AlAsO3 in R-3 / Boltzmann equation in the hybrid HSE06+D3 (remark: relaxed again to a c axis 7% shorter than its try's) / share of the lattice thermal conductivity that is tunnelling between modes at 300 K by the Boltzmann equation in HSE06 1.00 % / mean width of the phonons, as a share of their frequency, at 300 K by the Boltzmann equation in HSE06 0.80 % / mean lattice thermal conductivity in HSE06 at 300 K 37.23 W/(m K)
Cd2ZnTe2Se in Cmc21 / Boltzmann equation in the hybrid HSE06 / share of the lattice thermal conductivity that is tunnelling between modes at 300 K by the Boltzmann equation in HSE06 2.37 % / ratio of the best direction's lattice thermal conductivity to the worst's at 300 K by the Boltzmann equation in HSE06 1.13 / lattice thermal conductivity in its worst direction at 300 K by the Boltzmann equation in HSE06 3.97 W/(m K) / mean width of the phonons, as a share of their frequency, at 300 K by the Boltzmann equation in HSE06 1.61 % / mean lattice thermal conductivity in HSE06 at 300 K 4.21 W/(m K)
Magnéli phase V4O7 / Boltzmann equation in the hybrid HSE06 / share of the lattice thermal conductivity that is tunnelling between modes at 300 K by the Boltzmann equation in HSE06 5.63 % / mean width of the phonons, as a share of their frequency, in HSE06 at 300 K 1.3 %
Cu2CdSnSeS3 in Cm / Boltzmann equation in the hybrid HSE06 / share of the lattice thermal conductivity that is tunnelling between modes at 300 K by the Boltzmann equation in HSE06 1.96 % / ratio of the best direction's lattice thermal conductivity to the worst's at 300 K by the Boltzmann equation in HSE06 1.18 / lattice thermal conductivity in its worst direction at 300 K by the Boltzmann equation in HSE06 4.99 W/(m K) / mean width of the phonons, as a share of their frequency, in HSE06 at 300 K 3.1 % / mean lattice thermal conductivity in HSE06 at 300 K 5.42 W/(m K)
CaSi2O5 in Pbam / Boltzmann equation in the hybrid HSE06 / share of the lattice thermal conductivity that is tunnelling between modes at 300 K by the Boltzmann equation in HSE06 4.90 % / ratio of the best direction's lattice thermal conductivity to the worst's at 300 K by the Boltzmann equation in HSE06 1.60 / lattice thermal conductivity in its worst direction at 300 K by the Boltzmann equation in HSE06 11.96 W/(m K) / mean width of the phonons, as a share of their frequency, at 300 K by the Boltzmann equation in HSE06 0.96 % / mean lattice thermal conductivity in HSE06 at 300 K 15.27 W/(m K)
ordered Mg0.25Hg0.25Zn0.5S in I-42m / Boltzmann equation in the hybrid HSE06 / share of the lattice thermal conductivity that is tunnelling between modes at 300 K by the Boltzmann equation in HSE06 2.00 % / ratio of the best direction's lattice thermal conductivity to the worst's at 300 K by the Boltzmann equation in HSE06 1.17 / lattice thermal conductivity in HSE06 at 300 K in the worst direction 4.40 W/(m K) / mean width of the phonons, as a share of their frequency, at 300 K by the Boltzmann equation in HSE06 1.70 % / mean lattice thermal conductivity at 300 K by the Boltzmann equation in HSE06 4.88 W/(m K)
BiRhTe in P2_13 / Boltzmann equation in the hybrid HSE06 / share of the lattice thermal conductivity that is tunnelling between modes at 300 K by the Boltzmann equation in HSE06 0.62 % / ratio of the best direction's lattice thermal conductivity to the worst's at 300 K by the Boltzmann equation in HSE06 1.00 / lattice thermal conductivity in its worst direction at 300 K by the Boltzmann equation in HSE06 11.78 W/(m K) / mean width of the phonons, as a share of their frequency, at 300 K by the Boltzmann equation in HSE06 0.32 % / mean lattice thermal conductivity in HSE06 at 300 K 11.78 W/(m K)
ordered BeSiAs1.5P0.5 in C2 / Boltzmann equation in the hybrid HSE06 / share of the lattice thermal conductivity that is tunnelling between modes at 300 K by the Boltzmann equation in HSE06 0.04 % / ratio of the best direction's lattice thermal conductivity to the worst's at 300 K by the Boltzmann equation in HSE06 1.05 / lattice thermal conductivity in its worst direction at 300 K by the Boltzmann equation in HSE06 97.68 W/(m K) / mean width of the phonons, as a share of their frequency, at 300 K by the Boltzmann equation in HSE06 0.25 % / mean lattice thermal conductivity in HSE06 at 300 K 99.8 W/(m K)
cubic double perovskite Sr2AlNbO6 / Boltzmann equation in the hybrid HSE06 / share of the lattice thermal conductivity that is tunnelling between modes at 300 K by the Boltzmann equation in HSE06 8.10 % / ratio of the best direction's lattice thermal conductivity to the worst's at 300 K by the Boltzmann equation in HSE06 1.00 / lattice thermal conductivity in its worst direction at 300 K by the Boltzmann equation in HSE06 8.68 W/(m K) / mean width of the phonons, as a share of their frequency, at 300 K by the Boltzmann equation in HSE06 2.18 % / mean lattice thermal conductivity in HSE06 at 300 K 8.68 W/(m K)
Zn3Al2SeS5 in R3 / Boltzmann equation in the hybrid HSE06 / share of the lattice thermal conductivity that is tunnelling between modes at 300 K by the Boltzmann equation in HSE06 1.45 % / ratio of the best direction's lattice thermal conductivity to the worst's at 300 K by the Boltzmann equation in HSE06 1.10 / lattice thermal conductivity in HSE06 at 300 K in the worst direction 8.40 W/(m K) / mean width of the phonons, as a share of their frequency, at 300 K by the Boltzmann equation in HSE06 1.37 % / mean lattice thermal conductivity at 300 K by the Boltzmann equation in HSE06 8.91 W/(m K)
CaCu2O4 in I4_1/a / Boltzmann equation in the hybrid HSE06 / share of the lattice thermal conductivity that is tunnelling between modes at 300 K by the Boltzmann equation in HSE06 2.41 % / ratio of the best direction's lattice thermal conductivity to the worst's at 300 K by the Boltzmann equation in HSE06 1.46 / lattice thermal conductivity in its worst direction at 300 K by the Boltzmann equation in HSE06 12.79 W/(m K) / mean width of the phonons, as a share of their frequency, at 300 K by the Boltzmann equation in HSE06 1.03 % / mean lattice thermal conductivity in HSE06 at 300 K 14.7 W/(m K)
LaGdO2 in R-3m / Boltzmann equation in the hybrid HSE06 / share of the lattice thermal conductivity that is tunnelling between modes at 300 K by the Boltzmann equation in HSE06 0.26 % / mean width of the phonons, as a share of their frequency, in HSE06 at 300 K 0.8 %
Hf(SO4)2 in Pnma / Boltzmann equation in the hybrid HSE06 / share of the lattice thermal conductivity that is tunnelling between modes at 300 K by the Boltzmann equation in HSE06 41.17 % / ratio of the best direction's lattice thermal conductivity to the worst's at 300 K by the Boltzmann equation in HSE06 1.39 / lattice thermal conductivity in its worst direction at 300 K by the Boltzmann equation in HSE06 1.13 W/(m K) / mean width of the phonons, as a share of their frequency, at 300 K by the Boltzmann equation in HSE06 7.36 % / mean lattice thermal conductivity in HSE06 at 300 K 1.3 W/(m K)
LuMoO4 in C2/c / Boltzmann equation in the hybrid HSE06 / share of the lattice thermal conductivity that is tunnelling between modes at 300 K by the Boltzmann equation in HSE06 6.00 % / mean width of the phonons, as a share of their frequency, at 300 K by the Boltzmann equation in HSE06 2.20 %
Zn2InSbN4 in Pmn2_1 / Boltzmann equation in the hybrid HSE06 / share of the lattice thermal conductivity that is tunnelling between modes at 300 K by the Boltzmann equation in HSE06 0.46 % / ratio of the best direction's lattice thermal conductivity to the worst's at 300 K by the Boltzmann equation in HSE06 1.22 / lattice thermal conductivity in its worst direction at 300 K by the Boltzmann equation in HSE06 35.92 W/(m K) / mean width of the phonons, as a share of their frequency, in HSE06 at 300 K 0.5 % / mean lattice thermal conductivity at 300 K by the Boltzmann equation in HSE06 40.81 W/(m K)
Y2O2(O2) in C2/m / Boltzmann equation in the hybrid HSE06 / share of the lattice thermal conductivity that is tunnelling between modes at 300 K by the Boltzmann equation in HSE06 1.16 % / ratio of the best direction's lattice thermal conductivity to the worst's at 300 K by the Boltzmann equation in HSE06 1.18 / lattice thermal conductivity in its worst direction at 300 K by the Boltzmann equation in HSE06 15.13 W/(m K) / mean width of the phonons, as a share of their frequency, at 300 K by the Boltzmann equation in HSE06 1.24 % / mean lattice thermal conductivity in HSE06 at 300 K 16.9 W/(m K)
ZnNiGe2O6 in C2/c / Boltzmann equation in the hybrid HSE06 / share of the lattice thermal conductivity that is tunnelling between modes at 300 K by the Boltzmann equation in HSE06 6.98 % / mean width of the phonons, as a share of their frequency, at 300 K by the Boltzmann equation in HSE06 1.94 %
thortveitite-type Y2Si2O7 / Boltzmann equation in the hybrid HSE06 / share of the lattice thermal conductivity that is tunnelling between modes at 300 K by the Boltzmann equation in HSE06 3.00 % / ratio of the best direction's lattice thermal conductivity to the worst's at 300 K by the Boltzmann equation in HSE06 1.57 / lattice thermal conductivity in its worst direction at 300 K by the Boltzmann equation in HSE06 7.36 W/(m K) / mean width of the phonons, as a share of their frequency, at 300 K by the Boltzmann equation in HSE06 1.60 % / mean lattice thermal conductivity in HSE06 at 300 K 9.36 W/(m K); vs experiment: thermal conductivity 5.4 W/(m K) (295 K)
CuMnO2 in C2/m / Boltzmann equation in the hybrid HSE06 / share of the lattice thermal conductivity that is tunnelling between modes at 300 K by the Boltzmann equation in HSE06 0.53 % / mean width of the phonons, as a share of their frequency, at 300 K by the Boltzmann equation in HSE06 1.67 %
monoclinic double perovskite Sr2InNbO6 / Boltzmann equation in the hybrid HSE06 / share of the lattice thermal conductivity that is tunnelling between modes at 300 K by the Boltzmann equation in HSE06 14.16 % / ratio of the best direction's lattice thermal conductivity to the worst's at 300 K by the Boltzmann equation in HSE06 1.09 / lattice thermal conductivity in its worst direction at 300 K by the Boltzmann equation in HSE06 3.50 W/(m K) / mean width of the phonons, as a share of their frequency, at 300 K by the Boltzmann equation in HSE06 3.15 % / mean lattice thermal conductivity in HSE06 at 300 K 3.66 W/(m K)
CdAl10O16 in R3m / Boltzmann equation in the hybrid HSE06 / share of the lattice thermal conductivity that is tunnelling between modes at 300 K by the Boltzmann equation in HSE06 12.08 % / ratio of the best direction's lattice thermal conductivity to the worst's at 300 K by the Boltzmann equation in HSE06 1.22 / lattice thermal conductivity in its worst direction at 300 K by the Boltzmann equation in HSE06 9.47 W/(m K) / mean width of the phonons, as a share of their frequency, at 300 K by the Boltzmann equation in HSE06 1.24 % / mean lattice thermal conductivity in HSE06 at 300 K 10.2 W/(m K)
chalcopyrite ZnSiAs2 in I-42d / Boltzmann equation in the hybrid HSE06 / share of the lattice thermal conductivity that is tunnelling between modes at 300 K by the Boltzmann equation in HSE06 0.75 % / ratio of the best direction's lattice thermal conductivity to the worst's at 300 K by the Boltzmann equation in HSE06 1.02 / lattice thermal conductivity in its worst direction at 300 K by the Boltzmann equation in HSE06 20.76 W/(m K) / mean width of the phonons, as a share of their frequency, in HSE06 at 300 K 0.5 % / mean lattice thermal conductivity at 300 K by the Boltzmann equation in HSE06 21.04 W/(m K); vs experiment: thermal conductivity 14 W/(m K) (300 K)
ordered Mg0.75Hg0.25O in Pmn2_1 / Boltzmann equation in the hybrid HSE06 / share of the lattice thermal conductivity that is tunnelling between modes at 300 K by the Boltzmann equation in HSE06 2.78 % / ratio of the best direction's lattice thermal conductivity to the worst's at 300 K by the Boltzmann equation in HSE06 1.39 / lattice thermal conductivity in its worst direction at 300 K by the Boltzmann equation in HSE06 10.20 W/(m K) / mean width of the phonons, as a share of their frequency, at 300 K by the Boltzmann equation in HSE06 1.12 % / mean lattice thermal conductivity in HSE06 at 300 K 11.9 W/(m K)
Y3GaTe2 in Immm / Boltzmann equation in the hybrid HSE06 / share of the lattice thermal conductivity that is tunnelling between modes at 300 K by the Boltzmann equation in HSE06 2.14 % / mean width of the phonons, as a share of their frequency, in HSE06 at 300 K 0.7 %
δ-AlO(OH) in Pmn2_1 / Boltzmann equation in the hybrid HSE06 / share of the lattice thermal conductivity that is tunnelling between modes at 300 K by the Boltzmann equation in HSE06 0.91 % / ratio of the best direction's lattice thermal conductivity to the worst's at 300 K by the Boltzmann equation in HSE06 1.83 / lattice thermal conductivity in its worst direction at 300 K by the Boltzmann equation in HSE06 21.10 W/(m K) / mean width of the phonons, as a share of their frequency, at 300 K by the Boltzmann equation in HSE06 0.70 % / mean lattice thermal conductivity at 300 K by the Boltzmann equation in HSE06 27.51 W/(m K) / mean lattice thermal conductivity in HSE06 at 300 K in grains of 20 nm 12.47 W/(m K); vs experiment: thermal conductivity 10.9 W/(m K) (polycrystal, 295 K, time-domain thermoreflectance)
HfVO4 in C2/m / Boltzmann equation in the hybrid HSE06 / share of the lattice thermal conductivity that is tunnelling between modes at 300 K by the Boltzmann equation in HSE06 4.14 % / mean width of the phonons, as a share of their frequency, at 300 K by the Boltzmann equation in HSE06 2.12 %
NaBi2FeO6 in R3 / Boltzmann equation in the hybrid HSE06 / share of the lattice thermal conductivity that is tunnelling between modes at 300 K by the Boltzmann equation in HSE06 13.16 % / mean width of the phonons, as a share of their frequency, in HSE06 at 300 K 3.6 %
BaLa2O4 in Fd-3m / Boltzmann equation in the hybrid HSE06 / share of the lattice thermal conductivity that is tunnelling between modes at 300 K by the Boltzmann equation in HSE06 5.91 % / ratio of the best direction's lattice thermal conductivity to the worst's at 300 K by the Boltzmann equation in HSE06 1.00 / lattice thermal conductivity in HSE06 at 300 K in the worst direction 7.00 W/(m K) / mean width of the phonons, as a share of their frequency, at 300 K by the Boltzmann equation in HSE06 3.02 % / mean lattice thermal conductivity at 300 K by the Boltzmann equation in HSE06 7.00 W/(m K)
CdP4 in P2_1/c / Boltzmann equation in the hybrid HSE06 / share of the lattice thermal conductivity that is tunnelling between modes at 300 K by the Boltzmann equation in HSE06 13.05 % / ratio of the best direction's lattice thermal conductivity to the worst's at 300 K by the Boltzmann equation in HSE06 2.33 / lattice thermal conductivity in its worst direction at 300 K by the Boltzmann equation in HSE06 0.62 W/(m K) / mean width of the phonons, as a share of their frequency, at 300 K by the Boltzmann equation in HSE06 6.38 % / mean lattice thermal conductivity at 300 K by the Boltzmann equation in HSE06 1.07 W/(m K) / mean lattice thermal conductivity in HSE06 at 300 K in grains of 20 nm 0.889 W/(m K)
Y2CTe in P63/mmc / Boltzmann equation in the hybrid HSE06 / share of the lattice thermal conductivity that is tunnelling between modes at 300 K by the Boltzmann equation in HSE06 3.49 % / mean width of the phonons, as a share of their frequency, at 300 K by the Boltzmann equation in HSE06 2.43 %
YGaN2 in Pmc21 / Boltzmann equation in the hybrid HSE06 / share of the lattice thermal conductivity that is tunnelling between modes at 300 K by the Boltzmann equation in HSE06 0.96 % / ratio of the best direction's lattice thermal conductivity to the worst's at 300 K by the Boltzmann equation in HSE06 1.67 / lattice thermal conductivity in its worst direction at 300 K by the Boltzmann equation in HSE06 12.51 W/(m K) / mean width of the phonons, as a share of their frequency, at 300 K by the Boltzmann equation in HSE06 1.35 % / mean lattice thermal conductivity in HSE06 at 300 K 18.1 W/(m K)
RbCuHfTe3 in P21/m / Boltzmann equation in the hybrid HSE06 / share of the lattice thermal conductivity that is tunnelling between modes at 300 K by the Boltzmann equation in HSE06 14.68 % / ratio of the best direction's lattice thermal conductivity to the worst's at 300 K by the Boltzmann equation in HSE06 3.89 / lattice thermal conductivity in its worst direction at 300 K by the Boltzmann equation in HSE06 0.33 W/(m K) / mean width of the phonons, as a share of their frequency, at 300 K by the Boltzmann equation in HSE06 3.94 % / mean lattice thermal conductivity in HSE06 at 300 K 0.80 W/(m K)